First-principles data

monoclinic FeCo3B4 [Pm, monoclinic], isolated Ga impurity; r2SCAN; solution energy of Ga: 1.43 eV; ΔH_sol(Ga) at saturation: 1.49 eV; relaxation volume of the Ga solute: 2.9 Å3
monoclinic NiO(OH) [Cm, monoclinic], (1 0 1)-oriented surface; r²SCAN+U; surface energy per unit area: 0.63 J m⁻²
ScVO4 [Cmcm]; r²SCAN+U; magnetization M: 0.00 μB per atom
Cs2TeO4 [Pnma]; G₀W₀@r²SCAN; calculated G0W0 band gap: 6.36 eV
monoclinic P4O7 [P2_1/c, monoclinic]; r²SCAN+rVV10; atomic volume: 13.8 Å³ per atom; vs measured: volume 15.12 Å³/atom (diffraction)
monoclinic Ti2V2C3 [C2/m, monoclinic], isolated F impurity; r2SCAN; ΔH_sol(F on C site): -2.81 eV; heat of solution of fluorine on the carbon sublattice at the solubility limit: 1.86 eV; volume change per F atom substituting for C: 1.5 Å3
(1 1 1)-oriented triclinic TlPbCuAs2S5 surface [P-1, triclinic]; r2SCAN; surface energy per unit area: 0.14 J m⁻²
rhombohedral NaCaBr3 [R-3, rhombohedral]; G₀W₀@r²SCAN; calculated G0W0 band gap: 7.44 eV
monoclinic Sr2Mg(PO4)2 [P2_1/c, monoclinic]; r2SCAN; bulk modulus K: 79 GPa
orthorhombic Mg2ZnS3 [Cmc2_1, orthorhombic]; r2SCAN; ΔE_f: -1.43 eV/atom
KPt2Se3 [P-3m1]; r2SCAN; ΔE_f: -0.75 eV/atom
orthorhombic Ba4As4Se11 [Pnnm, orthorhombic]; the study of doping limits (r²SCAN+rVV10, against HSE06's band edges); n-type doping limit below the conduction band minimum: 0.498 eV